CoSi2 (space group Fm-3m), Al migration by the vacancy mechanism, on Si's site, paired with a vacancy of Si by optB86b-vdW on r2SCAN geometries (remark: not checked against measurements; a structure wasn't relaxed in its final electronic state; a saddle isn't fully relaxed; an upper bound; activation energies built on it missed their lab check) → migration energy for three-dimensional diffusion 1.73 eV, peak energy of the highest impurity–vacancy exchange step, measured from the most strongly bound impurity–vacancy pair 1.26 eV
hexagonal close-packed Pb by DFT (PBEsol) (remark: not checked against measurements; the phonons aren't converged; the lattice has imaginary phonons at 295 K in one or more functionals) → electron-phonon coupling parameter 1.19, transport electron-phonon coupling constant λ_tr along a 1.03, λ_tr,c 0.999, logarithmic mean phonon energy, ω_log 5.13 meV; vs expt.: Pb (Fm-3m): electron–phonon coupling constant 1.55 (inversion of superconducting tunnelling spectra)
the gas-phase dissociative ionization e⁻ + SiEtCl2 → SiCl2 + C2H5⁺ + 2 e⁻ by B2GP-PLYP-D3(BJ)//ωB97X-D3(BJ) (remark: not checked against measurements) → reaction threshold energy from thermochemistry at 0 K 10.00 eV
zirconium occupying one nitrogen site in a single layer of β-ZrNCl in vacuum by rev-vdW-DF2 (remark: a shallow level, mostly set by the cell's size; depends on the cell's size; the same atoms are lower as another defect; such values missed their lab check) → E(+/0) - E_VBM 1.60 eV, E_CBM - E(+/0) 0.31 eV, (+1/0) charge transition level relative to the vacuum level -5.28 eV
HfO2 (polar orthorhombic, No. 29) doped with Sc on 3.12% of cation sites and H on 1.56% of anion sites, stress-free, one quasi-random Hf31ScO63H cell by DFT-LDA (remark: not checked against measurements) → B_H 236 GPa, VRH shear modulus 118 GPa
the aqueous equilibrium [Hf(C4H3O6)(OH)(H2O)4] ⇌ [Hf(C4H3O6)(OH)2(H2O)]⁻ + 2 H2O + H⁺, ligand, in any protonation state: L-tartrate by ωB97M-V/SMD//B3LYP-D4 with 12 explicit outer waters (remark: this method missed its lab check; the method's mean absolute error on like measurements is 1.6 log units) → pKa value at 25 °C 4.5, standard Gibbs free energy change for the reaction at 25 °C 25.7 kJ/mol
the intermediate in the aqueous oxidation of the Si-H bond of Si(GeH3)(SiH3)2-H (a cluster model of SiGe) by HO2⁻, 3 further explicit waters, etchant at 1 mol/L, multistep oxidation; at this point: adduct by B3LYP-D4/C-PCM → distance between the central Si and the leaving H 1.491 angstrom, interatomic distance between Si and O in the new bond 1.828 angstrom, entering group–reaction centre–leaving group bond angle 94 deg
*CH2CNC → *CH2C + *CN on the Al-terminated (100) facet of RuAl by harmonic transition-state theory on r2SCAN+rVV10//rev-vdW-DF2 (remark: the same calculation in rev-vdW-DF2 missed its lab check on barriers) → decadic logarithm of the forward rate coefficient in s⁻¹ at 200 °C 0.7, decadic logarithm of the forward rate coefficient in s⁻¹ at 300 °C 2.6, decadic logarithm of the forward rate coefficient in s⁻¹ at 400 °C 4.0, 300 °C reverse rate constant per site at unit coverages, log10(k/s⁻¹) -0.6
amorphous Si3N4 with 4.3 NH2 and 4.3 NH per nm², Br atom (in Br3Hf; bonded to Hf) of reacted HfBr4 (split into Br3Hf (on N) and Br (on Si)), coverage 0.86 per nm² by r2SCAN on r2SCAN+rVV10 geometries (remark: one small patch, and a learned potential made the glass; the surface is metastable, as it has a lower form; other products may be lower) → Bader charge on Br in the ground state -0.61 e, atoms-in-molecules (AIM) charge on Br with the core vacancy present and its charge counted 0.10 e, number of electrons gained by the adsorbate on core-hole formation from Bader analysis, which overestimates the charge transfer 0.21
elementary step *SiN → *N + *Si on the Si-terminated tetragonal WSi2(112) surface by rev-vdW-DF2 (remark: not checked against measurements; the surface itself rearranges) → reaction energy for separately adsorbed reactants and products 0.03 eV
clean m-ZrO2(-111), C atom (in C5H7O2; bonded to H and 2 C) of reacted acetylacetone (enol) (split into C5H7O2 (on Zr) and H (on O)), coverage 0.75 per nm² by HSE06 ΔSCF on r2SCAN+rVV10 geometries (remark: its lab check passed, but had no case like this; other products may be lower) → C 1s XPS peak position on a binding-energy scale zeroed at the adsorbate-free surface's vacuum level and calibrated with one measured line 289.39 eV
am-InGaZnO4, O atom (bonded to 2 In, 1 Ga and 1 Zn; 2.93 Å from the defect) at an O vacancy (charge 0; the missing O was bonded to 3 In and 1 Ga; nearest metals In at 1.5 Å, In at 2.1 Å, Ga at 2.5 Å, In at 2.8 Å and Ga at 3.5 Å) by r2SCAN meta-GGA (remark: such values missed their lab check; a learned potential made the glass) → ¹⁷O quadrupolar coupling constant C_Q 4.51 MHz, electric field gradient asymmetry parameter 0.41
clean monoclinic HfO2(001), ordered monolayer of the carboxylic acid C19H38O2 (R-COOH → RCOO* + H*, R = octadecyl, H* on a surface anion) by BEEF-vdW on rev-vdW-DF2 geometries (remark: this kind of calculation missed its lab check; at one density or more, includes a rearrangement of the surface) → coverage Γ with the lowest energy per adsorbed molecule (2.53 or 3.79) 2.53 molecules/nm²
CH3 adsorbed on Mo(110), 1.12 nm² cell by optB88-vdW//rev-vdW-DF2 → mean energy of adsorption per adsorbed species at 0.9 nm⁻² (more negative = stronger binding, zero = unbound) -2.58 eV, mean energy of adsorption per adsorbed species at 3.6 nm⁻² (more negative = stronger binding, zero = unbound) -2.58 eV, mean energy of adsorption per adsorbed species at 5.3 nm⁻² (more negative = stronger binding, zero = unbound) -2.50 eV, mean energy of adsorption per adsorbed species at 7.1 nm⁻² (more negative = stronger binding, zero = unbound) -2.36 eV, mean energy of adsorption per adsorbed species at 8.9 nm⁻² (more negative = stronger binding, zero = unbound) -2.19 eV, mean energy of adsorption per adsorbed species at 9.8 nm⁻² (more negative = stronger binding, zero = unbound) -2.05 eV
HNEt2 adsorbed on α-cristobalite SiO2(101) with 4.9 single silanols per nm², coverage 0.61 per nm², reacted: C4H12N (with H from the surface, unbound) by r2SCAN+rVV10 (remark: this method missed its lab check; other products may be lower) → ΔE_ads, reactive, from the gas phase (exothermic < 0) -1.07 eV
C2/m β-Ga2O3 with 4.17% Sc-for-Ga substitution (1.6×10²¹ dopants per cm³), periodic array of neutral dopants, site beside 6 O, at the undoped r2SCAN lattice, site symmetry m, no spin-orbit coupling by LAK on r2SCAN geometries (remark: not checked against measurements) → average energy above the valence band maximum of the Sc d level in the conduction band 6.11 eV, bottom of the Sc d level in the conduction band, measured from the valence band maximum 5.79 eV, high-energy edge of the scandium d level in the conduction band, measured from the top of the valence band 6.36 eV, filling factor of the Sc d level inside the conduction band (CB) 0.0 %, Sc character of the Sc d level in the conduction band 70 %